Simulation summary

formula, space group, functional, remark, result, expt.
chromyl fluoride, "Fdd2, No. 43", r2SCAN+rVV10, -, calculated VBM–CBM gap 3.00 eV, -
Ir4GdSi, "Cmmm, No. 65", r²SCAN, -, magnetic moment 1.17 μ_B/atom, -
MoZn3N4, "I-42m, No. 121", r2SCANh, -, formation energy -0.34 eV atom⁻¹, -
AuMg3, "P6_3/mmc, No. 194", PBE, -, bulk modulus K 58 GPa, -
PbAu4Rb, "F-43m, No. 216", r²SCAN, -, magnetic moment 0.00 μ_B/atom, -
NiYSb, "P6_3mc, No. 186", PBE, -, mean atomic volume 21.3 Å³/atom, NiYSb (F-43m): volume = 20.96 Å³/atom (diffraction)
CrCs2O3, "Cmcm, No. 63", r2SCAN+U, -, largest atomic magnetic moment 1.42 Bohr magnetons; magnetisation μ_0M 0.00 T; energy gain of the FM state over the most stable alternative spin configuration -79.4 meV per magnetic atom, -
Cs7Sn4I3, P-43m, r2SCAN+rVV10, the crystal is unstable, ΔE_rxn for decomposition yielding solid iodine 2.90 eV per I atom, -
Fe2B7, "C2/m, No. 12", "r2SCAN, from the Fermi surface", -, average unscreened plasma frequency 2.02 eV, -
NiCuRb2F6, "P4/mbm, No. 127", r2SCAN+U, -, mean atomic volume 13.7 Å³/atom, -
SnCaNa2S4, "I-42m, No. 121", r²SCAN, -, magnetic moment 0.00 μ_B/atom, -
Cs3GdI6, P-31c, PBE, -, mass density 3.47 g/cm³; E_hull (compound itself excluded from the hull) 14 meV per atom; energy of cohesion 2.92 eV atom⁻¹, -
Be2GdKGe2, "P-3m1, No. 164", r²SCAN, -, magnetic moment 1.19 μ_B/atom, -
palladium sulfate, "C2/c, No. 15", r²SCAN, -, mass density 3.95 g/cm³; E_hull (compound itself excluded from the hull) 9 meV per atom; energy of cohesion 4.13 eV atom⁻¹, -
CoLuC2, "Amm2, No. 38", r²SCAN, -, calculated VBM–CBM gap 0.00 eV, "band gap = 0 eV (a metal, no gap)"
Ni3Ho2Ge, "R-3m, No. 166", r²SCAN, -, mass density 10.31 g/cm³; E_hull (compound itself excluded from the hull) 90 meV per atom; DOS(E_F) 0.52 per eV per atom, -
Al3BO6, "P-1, No. 2", r2SCAN+U, -, mean atomic volume 8.6 Å³/atom, -
Ni3Ba2, "P-3m1, No. 164", r²SCAN, -, mass density 5.38 g/cm³; energy of cohesion 3.62 eV atom⁻¹; DOS(E_F) 0.74 per eV per atom, -
Sc2Os3Si, P63/mmc, r²SCAN, -, magnetic moment 0.25 μ_B/atom, -
Be3OsMn2, "P6_3/mmc, No. 194", r²SCAN, -, largest atomic magnetic moment 3.53 Bohr magnetons; magnetisation μ_0M 0.00 T; magnitude of the spin polarisation of the Fermi-level density of states 0.0 %; energy gain of the FM state over the most stable alternative spin configuration -190 meV per magnetic atom, -
CuSrP, "P6_3/mmc, No. 194", PBE, -, calculated VBM–CBM gap 0.00 eV, -
RbTcF5, P4/mmm, r2SCAN+rVV10, -, formation energy -2.69 eV atom⁻¹, -
Mn2FeGeO7(OH), Pm, r²SCAN, -, largest atomic magnetic moment 3.79 Bohr magnetons; magnetisation μ_0M 0.00 T; energy gain of the FM state over the most stable alternative spin configuration -57.7 meV per magnetic atom, -
RbCrI3, P21/c, r2SCAN+rVV10, -, mass density 4.68 g/cm³; E_hull (compound itself excluded from the hull) -8 meV per atom; energy of cohesion 2.84 eV atom⁻¹, -